DFT results

We ran PBEsol on NbMoSi (space group Fmmm) and found that its volume is 15 A^3/atom. We ran r2SCAN on Fe₈In (space group I4/mmm) and found that its volume is 13 A^3/atom. In experiments on unstrained NbN (P63/mmc), the volume is 10.55 Å³/atom (diffraction). When delta′-NbN (space group P63/mmc) (-1.5% uniaxial strain along [1-100]) is calculated with CHGNet 0.3.0 (machine-learned potential), the volume is 11 A^3/atom. We ran HISS on Sr₆Bi₃I₂Br (space group C2/m) and found that its volume is 40 A^3/atom. When Zr₂HfIn₃ (space group P4/mmm) is calculated with HSE06, the volume is 22 A^3/atom. When NaInGeO4 (space group I-4) is calculated with r2SCAN, the volume is 16 A^3/atom. We ran PET-OMAD-S (machine-learned potential) on MgHg3Se2Te2 (space group Cmm2) and found that its volume is 31 A^3/atom. In experiments on Cu3As (P-3c1), the volume is 13.48 Å³/atom (diffraction). When Cu₃As (tricopper arsenide) (space group Pm-3m) is calculated with PBEsol, the volume is 23 A^3/atom. When MgCd₂S₃ (space group P-3m1) is calculated with PBEsol, the volume is 19 A^3/atom. We ran PET-OMat-S (machine-learned potential) on Rb₂LiBi (space group Cmcm) (+1% biaxial strain in the (001) plane) and found that its volume is 43 A^3/atom. When CsAgS (space group P63/mmc) is calculated with PBEsol+D3(BJ), the volume is 27 A^3/atom. We ran MS0 on FrRb₂Ag₃As₂ (space group R-3m) and found that its volume is 32 A^3/atom. When NiAs-type IrSb is calculated with vdW-DF3-opt2, the volume is 20 A^3/atom. When Zr₂Cu₂GeSiAs₂ (space group P-4m2) is calculated with r²SCAN+D3(BJ), the volume is 16 A^3/atom. When AlSnSe2 (space group I4/mcm) is calculated with TM, the volume is 25 A^3/atom. We ran HISS on YGaH6 (space group R-3m) and found that its volume is 9 A^3/atom.